First-principles data

Mg4SnGe3N8 (P1) by r²SCAN → conduction-band effective mass 0.24 m_e
Ga2SeS (R3m) by PET-OMAD-S (machine-learned potential) → formation energy per atom -0.3 eV/atom
YSeCl (F-43m), on the lattice of LaSeCl by G0W0+BSE → reflectance R at λ = 589 nm 18.30 %, real refractive index (589 nm) 2.495
PbSeTe2Zn2 (Cm) by PBEsol → average volume per atom 30 A^3/atom
BCCo2In2Ni4 (I4/mmm), on the lattice of Ir2Ni4In2BC by r²SCAN → computed bandgap 0.0 eV
Ge2NbSn (Pmc2_1) by PBEsol → D(E) averaged from about 0.2 eV below to about 0.2 eV above EF 0.274 states/eV per atom, Hill shear modulus 49.33 GPa, isotropic Young's modulus in the Voigt–Reuss–Hill (VRH) scheme 128.7 GPa, isotropic Poisson ratio (VRH) 0.304, isotropic aggregate VP 4.760 km s⁻¹, polycrystalline transverse sound velocity 2.525 km s⁻¹
ZrCuSn (P63mc) by optPBE-vdW → D(E) averaged from about 0.2 eV below to about 0.2 eV above EF 0.392 states/eV per atom
InTe2Y (Amm2) by PBEsol → bulk modulus K 56 GPa
In2NiSc3 (P4/mmm) by PBEsol → D(E) averaged from about 0.2 eV below to about 0.2 eV above EF 0.645 states/eV per atom, spin polarization near the Fermi level 7.59 %, Hill shear modulus 44.47 GPa, isotropic Young's modulus in the Voigt–Reuss–Hill (VRH) scheme 113.7 GPa, C11 143.8 GPa, C12 45.23 GPa
ordered Ge0.125Si0.875 (I-42m), +3% biaxial strain in the (001) plane, other dimensions held by r²SCAN → average distance from each atom to its closest neighbor 2.406 Å, minimum distance from Ge to its nearest neighbors 2.446 Å, longest Ge bond length in the first coordination shell 2.446 Å
ordered Ba0.75Ca0.25Te (Cmmm), +1% biaxial strain in the (001) plane by r²SCAN → min. optical phonon freq. at Γ (imag. as negative) 44.32 cm^-1, ⟨ε∞⟩ 5.456, direction-averaged n(0) 2.336
SrAl2O4 (strontium aluminate) (C2), +1.5% biaxial strain in the (010) plane by rigid-ion Morse (force field) → average volume per atom 14 A^3/atom; vs observed: unstrained SrAl2O4 (P21): volume = 13.71 Å³/atom (diffraction)
Cd2GaNaSe4 (I-42m) by N12 (remark: doubtful: it includes the strain energy of another functional's geometry) → formation energy per atom -0.7 eV/atom
YTiSb (P4/nmm) by PBEsol → formation energy per atom -0.8 eV/atom
Co3GaMg2 (R-3m) by AM05 → D(E) averaged from about 0.2 eV below to about 0.2 eV above EF 0.940 states/eV per atom, spin polarization near the Fermi level -54.69 %, maximum site-projected spin moment 1.320 Bohr magnetons
Hf3N4 (hafnium(IV) nitride) (C2/m), -0.75% biaxial strain in the (001) plane by PBEsol → average volume per atom 13 A^3/atom; vs observed: unstrained Hf3N4 (I-43d): volume = 10.75 Å³/atom (diffraction)